Computed values

DFT (r2SCAN) predicts that In2Ga4PAs5 [Pmm2] (-3.6% [001] uniaxial strain) has a computed smallest direct gap of 0.698 eV. optB86b-vdW predicts that ScRhTe [F-43m] (+2.25% biaxial strain in the (001) plane) has a volume of 21.1 Å³/atom. PET-OMAD-S (machine-learned potential) predicts that B1 lithium chloride has a bulk modulus of 34 GPa. Experiment gives it a bulk modulus of 29.8 GPa (rocksalt, 293 K). BEEF-vdW gives MoCo [P4/mmm] a lowest optical phonon at the zone centre (negative if imaginary) of 173.4 cm⁻¹. DFT (r2SCAN) predicts that VFeSb [P63/mmc] (+1.5% [1-100] uniaxial strain) (remark: doubtful: the cells may be in different spin or electronic states, so their differences needn't come from the stated change) has a net moment of 1.22 μB/atom. DFT (r2SCAN) gives Tl3In2Cl2Br3 [Cm] a lowest optical phonon at the zone centre (negative if imaginary) of 25.00 cm⁻¹. DFT (r2SCAN) gives BeCdSn2Sb4 [I-4] (remark: doubtful: the gap is so narrow that the bands may be inverted) a mean electron mass of 0.17 m_e. DFT (r2SCAN) gives CsY2TlSe4 [P-6m2] (+1% uniaxial strain along [0001]) a lowest optical phonon at the zone centre (negative if imaginary) of 34.25 cm⁻¹, a mean electronic relative permittivity of 5.913, a long-wavelength refractive index (mean over directions) of 2.432 and a birefringence (extraordinary less ordinary index) of -0.068. optB86b-vdW predicts that Sr2Pd2Mn2Si3Ge [C2] has a density of states within about 0.4 eV of the Fermi level of 0.657 states/eV per atom, a spin polarisation near the Fermi level of -1.35 % and a largest spin moment on one atom of 2.768 μB. DFT (PBEsol) gives 8H-zinc sulfide (remark: without LO-TO splitting) a top optical phonon of 339 cm-1. In experiments on ZnS (F-43m), the highest zone-centre phonon is 276.9 cm⁻¹ (inelastic neutron scattering at room temperature). TM gives ScGaAlN3 [P3m1] (-0.75% (0001) biaxial strain) a volume of 9.6 Å³/atom. HSE06+D3 gives TeP2O6F2 [P-3] (-0.5% (0001) biaxial strain) (remark: without LO-TO splitting) a top optical phonon of 1090 cm-1. DFT (PBEsol) gives MgHg3SSe2Te [Cm] (+1.2% (100) biaxial strain) a lowest optical phonon at the zone centre (negative if imaginary) of 24.36 cm⁻¹. rev-vdW-DF2 predicts that NbAu [P4/nmm] has a lowest optical phonon at the zone centre (negative if imaginary) of 45.40 cm⁻¹. DFT (r2SCAN) gives ScTlSnBr6 [P312] (+1.5% [1-100] uniaxial strain) (remark: without LO-TO splitting) a top optical phonon of 226 cm-1. DFT (PBEsol) predicts that Cd3PClI2 [Pm] (remark: doubtful) has a mean electronic relative permittivity of 5.335 and a long-wavelength refractive index (mean over directions) of 2.310. DFT (r2SCAN) predicts that HfPtAu2 [P4/mmm] has a volume of 17.7 Å³/atom. SCAN predicts that SrNiAuCd [R3m] (remark: doubtful: it includes the strain energy of another functional's geometry) has an energy of formation of -0.35 eV/atom. DFT (PBEsol) gives Al3AsSb2 [P3m1] a bulk modulus of 58 GPa. DFT (LDA) gives BaSrNb2O6 [Fm-3m] an energy of formation of -3.21 eV/atom. DFT (r2SCAN) gives RuPdZn2 [P4/mmm] a resistivity times mean free path, ρλ (in the basal plane) of 7.758 10⁻¹⁶ Ω m² and a resistivity times mean free path, ρλ (along c) of 8.022 10⁻¹⁶ Ω m². MGGAC predicts that Cs2SnH6 [Fm-3m] has a hole mass (harmonic mean over directions) of 1.588 m_e. DFT (LDA) predicts that Ag2IrCuAl2 [F222] (in the unit cell of Ru2IrCuAl2) has a density of states within about 0.2 eV of the Fermi level of 0.299 states/eV per atom. MACE-MPA-0 (machine-learned potential) predicts that Ag2HgPbS2TeSe [P1] has a bulk modulus of 40 GPa. hybrid DFT (HSE06) predicts that Nb2Ni [I4/mcm] has an elastic constant C33 of 347.4 GPa, an elastic constant C44 of 69.20 GPa, a Poisson's ratio (Hill average) of 0.369, a longitudinal speed of sound in a polycrystal of 5.738 km/s, a transverse speed of sound in a polycrystal of 2.612 km/s and an elastic Debye temperature of 352.2 K. DFT (r2SCAN) gives BaYLiAg [I4/mmm] a density of 4.763 g/cm³, a mean distance to the nearest neighbour of 3.217 Å, a lattice constant a of 5.469 Å, a lattice constant c of 15.90 Å, a mean distance from Ag to its 5 nearest neighbours of 3.098 Å and a mean distance from Li to its 5 nearest neighbours of 3.202 Å. hybrid DFT (HSE06) predicts that SrMg2N2 [P-3m1] (+2% biaxial strain in the (0001) plane, other dimensions held) has a computed band gap of 2.63 eV. DFT (PBEsol) gives TiNbCu2 [P4/mmm] (on the lattice of TiNbZn2) a computed band gap of 0.00 eV. DD-r2SCANH predicts that Sr2CN2F2 [P-3m1] has a computed band gap of 6.88 eV. PET-OMat-S (machine-learned potential) gives Cd3Ga2 [P-3m1] an elastic constant C11 of 34.25 GPa, an elastic constant C12 of 31.89 GPa, an elastic constant C13 of 29.78 GPa, an elastic constant C33 of 41.93 GPa and an elastic constant C44 of -1.74 GPa. DFT (PBEsol) predicts that Al3Co2 [P-3m1] has a bulk modulus of 150 GPa. DD-r2SCANH predicts that ThSe2Cl2 [C2/m] (+1.5% biaxial strain in the (001) plane) has a computed band gap of 2.65 eV.